## (100)-oriented Zn₂NBr surface (space group Pna2₁, No. 33), 12.4 Å thick layer
HSE06 hybrid DFT results
calculated smallest direct gap: 2.791 eV
measured: bulk Zn2NBr (Pna21): band gap = 3.28 eV

## In₆AlP₅Sb₂ (space group P1, No. 1), As dopant on a Sb site (As_Sb) (site 1 of 2), substituted fraction x = 1/4
TM results
calculated widest gap near the Fermi level: 0.390 eV
calculated gap between filled and empty levels: 0.390 eV